Calculated properties

crystal	symmetry	system	experimental value	theory	remark	result
NiAgIr2	P4/mmm	-	-	PBEsol	-	bulk modulus B_0 260 GPa
zinc-blende AlAs	F-43m	-1% uniaxial strain along [001]	unstrained AlAs (F-43m): electron mass = 0.71 m_e (density-of-states, X minimum)	PBEsol	doubtful: the result may have an error that comes from the set-up or the analysis	m_e* 0.33 m_e
O3-NaRhO2	-	-	volume = 10.75 Å³/atom (diffraction)	PET-MAD-S 1.6 (machine-learned potential)	-	mean atomic volume 10.6 Å^3/atom
B1 CaS	-	+2.4% strain along the [001] axis, no transverse cell relaxation	-	PBEsol	doubtful	m_e* 0.41 m_e
TiGa2	P6/mmm	-	-	PBEsol	doubtful	net magnetic moment μ 0.09 Bohr magnetons per atom
HfMoCO	P3m1	lattice parameters set to HfMoCN values	-	r²SCAN	-	density of states N(E) averaged over approximately E_F ± 0.2 eV 0.381 states/eV per atom; average v_F 2.314 10⁵ m/s
CdO	Fm-3m	-1.5% biaxial strain in the (111) plane	-	PBEsol	doubtful	density of states N(E) averaged over approximately E_F ± 0.2 eV 0.042 states/eV per atom
GaBP2	P-4m2	-	-	GW (G0W0 from PBE)	-	calculated energy gap 1.11 eV
ScAu	Pm-3m	-	-	PBEsol	-	density of states N(E) averaged over approximately E_F ± 0.2 eV 0.770 states/eV per atom; average v_F 5.156 10⁵ m/s
InP	-	-	volume = 25.27 Å³/atom (diffraction)	PBEsol	-	mean atomic volume 25.3 Å^3/atom
w-BN	P6_3mc	under biaxial strain of +0.8% in the (11-20) plane	-	PET-OMat-S (machine-learned potential)	-	strain energy E_s 2.295 meV atom⁻¹; direction-averaged in-plane stress σ_ip (positive for tension) 7.549 GPa
SiC	P3m1	-1.5% biaxial strain in the (0001) plane	unstrained SiC (R3m): volume = 10.36 Å³/atom (diffraction)	PET-OMat-S (machine-learned potential)	-	mean atomic volume 10.6 Å^3/atom
TiSiC2	P3m1	uniaxially strained by -1% along [0001]	-	HSE06	-	calculated minimum direct band gap 1.745 eV
ZrTi3N2	Amm2	-	-	PET-OMat-S (machine-learned potential)	-	mean atomic volume 13.4 Å^3/atom
LiI	P6_3/mmc	-	-	PBEsol	-	energy difference ΔE vs. the rock salt (B1) structure -0.86 meV atom⁻¹
Sc3GaN4	I4/mmm	-	-	PBE	-	mean atomic volume 11.1 Å^3/atom
B2NP	P-4m2	-	-	PBE	doubtful: it includes the strain energy of another functional's geometry	enthalpy of formation -0.29 eV/atom
MoSi2-type TaNi2	-	-	-	rev-vdW-DF2	-	calculated energy gap 0.00 eV
Si2N	P4_2/mnm	-	-	r²SCAN	-	density of states N(E) averaged over approximately E_F ± 0.2 eV 0.255 states/eV per atom
AgCuTi2	P3m1	-	-	PBE	doubtful: it includes the strain energy of another functional's geometry	enthalpy of formation 0.09 eV/atom
alpha-B	-	under biaxial strain of -0.8% in the (10-10) plane	-	PBEsol	without LO-TO splitting	top zone-centre optical mode 1206 cm⁻¹
IrO2	P42/mnm	-	volume = 10.68 Å³/atom (diffraction)	PET-MAD-S 1.6 (machine-learned potential)	-	mean atomic volume 10.6 Å^3/atom
hexagonal close-packed Zn	-	under 20 GPa	-	r²SCAN	-	bulk resistivity × MFP, basal plane 13.66 10⁻¹⁶ Ω m²; bulk resistivity × MFP, c direction 8.378 10⁻¹⁶ Ω m²
Si2CSn	Fmm2	uniaxially strained by +1% along [001]	-	PBEsol	-	Hill-averaged shear modulus G_H 52.38 GPa; Hill Young's modulus E_H 133.2 GPa; strain energy E_s 0.770 meV atom⁻¹; uniaxial stress (+ tensile, − compressive) 1.422 GPa; polycrystalline Poisson's ratio ν (Hill average) 0.271; longitudinal sound speed in the polycrystalline material 6.332 km/s
MgHgS2	P-4m2	-	-	PBEsol	-	m_e* 0.15 m_e
HfGeO4	I41md	-	-	PBEsol	-	calculated energy gap 1.96 eV
ScInGaN3	P3m1	-	-	PW91	-	m_h* (harmonic average over directions) 0.683 m_e
LiGa2Ge	Fm-3m	-	-	r²SCAN	-	enthalpy of formation 0.06 eV/atom
wurtzite ZnTe	P63mc	-	volume = 27.59 Å³/atom (diffraction)	bond-order (force field)	-	mean atomic volume 27.4 Å^3/atom
cuprite Cu2O	-	-	band gap = 2.2 eV (0 K)	GW (G0W0 from PBEsol)	-	calculated minimum direct band gap 1.334 eV
ZrTiC2	P4/mmm	-	-	PET-OMAD-S (machine-learned potential)	-	transverse elastic wave velocity in the polycrystal 4.944 km/s; Debye temperature Θ_D from the average sound velocity 724.5 K
AgCu2Al	P-3m1	-	-	PBEsol	-	density of states N(E) averaged over approximately E_F ± 0.2 eV 0.274 states/eV per atom; average v_F 7.985 10⁵ m/s; Hill-averaged shear modulus G_H 44.70 GPa; Hill Young's modulus E_H 120.3 GPa; elastic stiffness constant C11 180.5 GPa; elastic stiffness constant C12 108.2 GPa